Computed values

Calculations on HfWO4 [P2_1, no. 4] with PET-MAD-S 1.6+D3(BJ) (machine-learned potential) yield a cell volume per atom of 10.8 Å^3/atom.

With PET-OMAD-S (machine-learned potential), we obtain for Zr2OsCu [P4/mmm] a cell volume per atom of 17.1 Å^3/atom.

Calculations on the (11-20) surface of Pb2SSe [R-3m] (8.5 Å film) with HSE06 yield a theoretical band gap Eg of 1.79 eV. In experiments on bulk PbS0.5Se0.5 (alloy, Fm-3m), the band gap is 0.33 eV (300 K).

With RPBE, we obtain for Bi on the W site (BiW) in NbWSe3Te [P3m1, no. 156] (1 in 4) (remark: doubtful: the average over energy may be far from the value at the Fermi level itself, and can even change the other way) a D(E) averaged from about 0.4 eV below to about 0.4 eV above EF of 0.551 states/eV per atom.

With PBE+D3(BJ), we obtain for TiSeTe [P3m1] a D(E) averaged from about 0.2 eV below to about 0.2 eV above EF of 0.419 states/eV per atom and an avg. Fermi velocity vF of 3.858 10⁵ m/s.

With vdW-DF-C09, we obtain for Nb on the W site (NbW) in ordered W0.5Mo0.5O3 [P4mm, no. 99] (1 in 4) (remark: doubtful: the cell's symmetry or starting geometry may have kept it from a lower structure) a M_tot per cell of 0.000 μB and a maximum spin magnetic moment on a single atom of 0.000 μB.

Calculations on InGaAlN3 [Cm, no. 8] with PET-OMat-S+D3(BJ) (machine-learned potential) yield a heat of formation of -0.67 eV/atom.

Calculations on Se on the As site (SeAs) (6-fold site) in a sheet of As2Te3 (1 in 12) with PBEsol (remark: doubtful) yield an energy of substitution of 0.82 eV.

Calculations on Ge5Si [Imm2] with HSE06@PBE yield a theoretical band gap Eg of 0.74 eV.

Calculations on Sb on the Sn site (SbSn) in ordered Sn0.25Ge0.75 [P3m1, no. 156] (25% Sb) with LAK (remark: doubtful) yield a D(E) averaged from about 0.4 eV below to about 0.4 eV above EF of 0.217 states/eV per atom.

Calculations on Au2Ge2Te5 [P-3m1] with PET-OMAD-S (machine-learned potential) yield a heat of formation of -0.07 eV/atom.

Calculations on the (10-10) w-AlN surface (13.5 Å film) with PBE0@PBE yield an ionization potential of 6.96 eV. When AlN (P63mc) is measured, the ionisation energy is 9.5 eV (air-exposed epitaxial film, unchanged after sputter and anneal, synchrotron ARUPS).

Calculations on the (11-20) PtAg3Cu4 surface [R3m, no. 160] (5.4 Å film) with r2SCAN (remark: doubtful: it includes the strain energy of another functional's geometry) yield a surface energy per unit area of 1.39 J/m2.

With PBEsol, we obtain for a sheet of HfZrSeS3 a ⟨dNN⟩ of 2.551 Å, a thickness d from the bottommost to the topmost atom of 3.261 Å, a lattice parameter along the a axis of 7.280 Å, a unit-cell parameter b of 12.60 Å, a mean interatomic distance between selenium and its 3 nearest neighbouring atoms of 2.660 Å and a mean interatomic distance between sulfur and its 3 nearest neighbouring atoms of 2.540 Å.

Calculations on the (11-20) TiGeCSi surface [P3m1, no. 156] (7.3 Å film) with PBEsol yield a surface energy per unit area of 0.99 J/m2.

Calculations on La4HfTi3O14 [R-3m] with PW91 yield an electron effective mass m* of 1.08 m_0.

With PBEsol, we obtain for the (100) surface of CuCrF4 [Cmmm] (6.8 Å film) a maximum spin magnetic moment on a single atom of 3.364 μB.

Calculations on Al substituting for Ge in GeSi5 [P-3m1] (1 in 8) with BLYP (remark: doubtful: it includes the strain energy of another functional's geometry) yield an energy of substitution of 0.20 eV.

Calculations on a neutral vacancy on the Ni sublattice (VNi) in TiNi2Al3 [P-3m1, no. 164] (24-atom cell, from the pure elements) with PET-OMat-S (machine-learned potential) yield an E_f of 1.36 eV.

Calculations on a neutral native N interstitial (N_i) in BN [F-43m, no. 216] (32-atom cell) with LDA yield a M_tot per cell of 1 μB and a maximum spin magnetic moment on a single atom of 0.309 μB.

With r2SCAN, we obtain for YSc2AlN4 [Pmm2, no. 25] a crystallographic density Dx of 4.667 g/cm3, a ⟨dNN⟩ of 2.207 Å, a lattice parameter along the a axis of 3.186 Å, a unit-cell parameter b of 4.575 Å, a cell parameter along the c axis of 6.391 Å and a mean interatomic distance between scandium and its 6 nearest neighbouring atoms of 2.271 Å.

Calculations on Br substituting for Se (next to 3 Bi) in a sheet of Bi3SbSe3Te3 (1 in 6) with LDA yield a theoretical widest DOS gap near the Fermi level EF of 0.600 eV and a theoretical HOMO-LUMO gap of 0.000 eV.

With LDA, we obtain for Cu substituting for Mg in Cs2Mg2Br3I3 [P-6m2] (1 in 6) a M_tot per cell of 1 μB and a maximum spin magnetic moment on a single atom of 0.324 μB.

With r2SCAN, we obtain for an isolated sheet of W2TaMoSe8 (remark: doubtful: it includes the strain energy of another functional's geometry) a heat of formation of -0.70 eV/atom.

With r2SCAN, we obtain for a substitutional In atom (InMo) in Mo [Im-3m, no. 229] (1 in 32) an energy of substitution of 0.82 eV.

Calculations on the (101) surface of Li2PdH4 [I4/mmm] (3.7 Å film) with PBE yield a film thickness t from the outermost nuclear positions of 1.800 Å and a minimum atomic pair distance r_min of 1.650 Å.

With r2SCAN, we obtain for neutral Li at an interstitial site (Li_i) in Ga5AlAs6 [Pm, no. 6] (24-atom cell, from the pure elements) (remark: doubtful) an E_f of 0.42 eV.

With LDA, we obtain for the (010) SnSi2CGe2 surface [Imm2, no. 44] (7.7 Å film) a WF of 5.05 eV.

With revPBE, we obtain for the (111) Mg3Sc surface [Pm-3m, no. 221] (7.8 Å film) a theoretical band gap Eg of 0.00 eV.

Calculations on a (001) thin film of Co2CuAl (about 8 Å thick (on the ordered crystal's own axes)) with WC yield a WF of 4.80 eV.

With PBEsol, we obtain for Pb2GaVO6 [P4/mmm, no. 123] a lattice parameter along the a axis of 3.861 Å, a cell parameter along the c axis of 7.787 Å, a crystallographic density Dx of 9.028 g/cm3, a ⟨dNN⟩ of 2.044 Å and a mean interatomic distance between vanadium and its 6 nearest neighbouring atoms of 1.897 Å.

Calculations on the (111) surface of L12 NbZn3 [Pm-3m] (9.1 Å film) with PBE yield a theoretical band gap Eg of 0.00 eV.